At the MACE-MPA-0 (machine-learned potential) level, tetragonal Ca2LiGe3Al4 (space group P-4m2, tetragonal) shows a shear modulus (Hill average) of 12.48 GPa, a Young's modulus (Hill average) of 34.46 GPa, an elastic constant C11 of 71.80 GPa, an elastic constant C12 of 36.27 GPa, an elastic constant C13 of 34.59 GPa and an elastic constant C33 of 77.25 GPa.

According to DFT-HSE06, Sr3PbO4 (space group Pm-3m) has a calculated band gap of 2.17 eV.

At the DFT-r2SCAN level, rhombohedral Ba2AsBr (space group R-3m, rhombohedral) shows an energy of formation of -1.95 eV per atom.

At the AM05 level, tetragonal HfPdFeGa (space group I-4m2, tetragonal) shows a calculated band gap of 0.00 eV.

At the LC-ωPBE level, trigonal SiBi4Te7 (space group P-3m1, trigonal) (+0.75% biaxial strain in the (0001) plane) shows a calculated smallest direct gap of 4.731 eV.

At the LC-ωPBE level, hexagonal diamond silicon (space group P6_3/mmc, hexagonal) (remark: doubtful: it includes the strain energy of another functional's geometry) shows an energy relative to the P43212 structure of -192.3 meV/atom.

At the DFT-PBEsol level, monoclinic GeSiO3 (space group P2/c, monoclinic) (on the lattice of SnSiO3) (remark: without LO-TO splitting) shows a top optical phonon of 1148 cm⁻¹.

According to DFT-r2SCAN, tetragonal Ba2Pt3AgSn4 (space group P-4m2, tetragonal) has a density of states within about 0.2 eV of the Fermi level of 0.467 states/eV per atom.

At the DFT-r2SCAN level, rhombohedral ZnCd4S3Se2 (space group R3m, rhombohedral) shows a calculated band gap of 1.19 eV.

According to DFT-r2SCAN, trigonal LaCuSeSO8 (space group P3m1, trigonal) (remark: doubtful) has a hole mass (harmonic mean over directions) of 3.904 m_e.

At the PET-OMAD-S (machine-learned potential) level, monoclinic Sr6LiMgIn4 (space group C2/m, monoclinic) (-0.5% uniaxial strain along [100]) shows a volume of 32.8 Å³ per atom.

According to DFT-PBEsol, monoclinic Ni2Pd (space group P2/m, monoclinic) has a mean distance from the Pd site to its 12 nearest neighbours of 2.586 Å.

At the vdW-DF3-opt2 level, hexagonal SrRuO3 (SRO) (space group P6_3mc, hexagonal) (at 10 GPa) shows a calculated band gap of 0.00 eV. In experiments on SrRuO3 (Pnma) at ambient pressure, the band gap is 0 eV (a metal, no gap).

At the ωB97X level, trigonal HgBe3S3Te (space group P3m1, trigonal) shows a calculated smallest direct gap of 5.832 eV.

At the DFT-HSE06 level, monoclinic HgZn4SeTe4 (space group Cm, monoclinic) (at 1.5 GPa) shows a volume of 28.0 Å³ per atom.

According to DFT-HSE06, cubic ZrCu4Cd (space group F-43m, cubic) (on the lattice of ZrCu4Zn) has a density of states within about 0.2 eV of the Fermi level of 0.124 states/eV per atom, a shear modulus (Hill average) of 75.53 GPa, a Young's modulus (Hill average) of 195.4 GPa, an elastic constant C11 of 241.2 GPa, an elastic constant C12 of 116.3 GPa and an elastic constant C44 of 85.80 GPa.

According to WC, tetragonal Cs2MnF2Cl4 (space group I4/mmm, tetragonal) (remark: doubtful) has a hole mass (harmonic mean over directions) of 1.477 m_e.

At the DFT (LDA) level, tetragonal BaAg2AlTe4 (space group I-42m, tetragonal) shows a calculated band gap of 0.00 eV.

According to DFT-r2SCAN, cubic VCo (space group Pm-3m, cubic) (+1.5% uniaxial strain along [111]) has a net moment of 0.98 μB per atom.

At the DFT-HSE06 level, rhombohedral LaYO3 (lanthanum yttrium oxide) (space group R-3, rhombohedral) (+1.5% biaxial strain in the (11-20) plane) shows a lattice constant c of 15.77 Å, a density of 5.646 g/cm³, a mean distance to the nearest neighbour of 2.282 Å, a shortest distance from Y to its first shell of neighbours of 2.255 Å, a longest distance from Y to its first shell of neighbours of 2.350 Å and a strain normal to the (11-20) plane of -1.371 %.

According to PET-OMat-S (machine-learned potential), tetragonal Sc5AgAu4 (space group P4/mmm, tetragonal) has a volume of 19.8 Å³ per atom.

At the GLLB-SC level, alpha-quartz germanium dioxide (-0.75% uniaxial strain along [1-100]) shows a mean electron mass of 0.47 electron masses.

According to r2SCAN+D4, monoclinic C16H10HgN4S4 (space group C2, monoclinic) (at 2 GPa) has a volume of 11.0 Å³ per atom. Measurements on C16H10HgN4S4 (C2) at ambient pressure find a volume of 12.51 Å³/atom (105 K, diffraction).

At the DFT-PBEsol level, hexagonal EuGaSi (space group P6_3/mmc, hexagonal) (on the lattice of EuGaGe) shows a mean distance to the nearest neighbour of 2.678 Å and a mean distance from the Si site to its 3 nearest neighbours of 2.454 Å.

According to PET-OMat-S (machine-learned potential), monoclinic Ge4Sn4S2Te5Se (space group P2/m, monoclinic) has a lowest optical phonon at the zone centre (negative if imaginary) of -104.8 cm⁻¹.

According to DSH, rhombohedral PbTiO3 (lead titanate) (space group R3m, rhombohedral) (on the lattice of PbHfO3) has a median energy of the optical transitions of 8.037 eV.

According to GW (G0W0 from r2SCAN), rhombohedral Sr2CuO2I (space group R-3m, rhombohedral) (-1.6% biaxial strain in the (0001) plane) has a calculated band gap of 3.82 eV.

According to DFT-HSE06, MgCdH4F8 (space group F222) has a density of 3.666 g/cm³, a mean distance to the nearest neighbour of 1.289 Å, a lattice constant a of 5.415 Å, a lattice constant b of 9.580 Å, a lattice constant c of 10.22 Å and a mean distance from the Mg site to its 8 nearest neighbours of 2.166 Å.

At the PET-OMat-S (machine-learned potential) level, Ag2Zn3Ga3 (space group R32) (remark: without LO-TO splitting) shows a top optical phonon of 226 cm⁻¹.

At the EAM (force field) level, tetragonal WMo2Ni (space group P4/mmm, tetragonal) shows a shear modulus (Hill average) of 30.44 GPa, a Young's modulus (Hill average) of 84.27 GPa, an elastic constant C11 of 123.8 GPa, an elastic constant C12 of 114.1 GPa, an elastic constant C13 of 120.8 GPa and an elastic constant C33 of 158.3 GPa.

According to DFT-HSE06, rhombohedral CuNbO3 (space group R-3, rhombohedral) (on the lattice of MnNbO3) has a calculated smallest direct gap of 2.409 eV. In the lab, unstrained CuNbO3 (C2/m) shows a smallest direct gap of 2.09 eV (powder, diffuse reflectance).

According to DFT-HSE06, Cs2ScBr5 (space group P4/mmm) (on the lattice of Cs2ScCl5) has an elastic constant C33 of 73.32 GPa, an elastic constant C44 of 8.00 GPa, a Poisson's ratio (Hill average) of 0.298, a longitudinal speed of sound in a polycrystal of 2.787 km/s, a transverse speed of sound in a polycrystal of 1.495 km/s and an elastic Debye temperature of 149.6 K.